Simulation summary

Q: What does r2SCAN+rVV10 give for WReTe4 [P-6m2] (at 0.5 GPa)?
A: The magnetic moment is 0.16 Bohr magnetons per atom.

Task: estimate the PBE result for L10 CoPt [P4/mmm, no. 123].
Answer: magnetic moment 1.14 Bohr magnetons per atom
In experiments on it, the net moment is 1.2 μB/atom.

Q: What does PBEsol give for rhombohedral BaNiSe2 [R-3m, no. 166]?
A: The magnetic moment is 0.00 Bohr magnetons per atom.

Task: estimate the PBEsol result for a 2D form of chromium antimony trisulfide.
Answer: magnetic moment 0.60 Bohr magnetons per atom

Task: estimate the LDA result for hexagonal CrVAs2Cl2 [P-6m2, no. 187] (remark: doubtful).
Answer: magnetic moment 0.07 Bohr magnetons per atom

Task: estimate the optB86b-vdW result for cubic Cr2CoTl [Fm-3m, no. 225].
Answer: magnetic moment 1.78 Bohr magnetons per atom

Task: estimate the r2SCAN result for orthorhombic NbV3O8 [Cmmm, no. 65] (sheared by +3.38% between the [001] and [010] axes).
Answer: magnetic moment 0.33 Bohr magnetons per atom

Q: What does r2SCAN give for orthorhombic Mn4InAlB4 [Cmmm, no. 65] (sheared by +2.25% between the [001] and [100] axes)?
A: The magnetic moment is 0.61 Bohr magnetons per atom.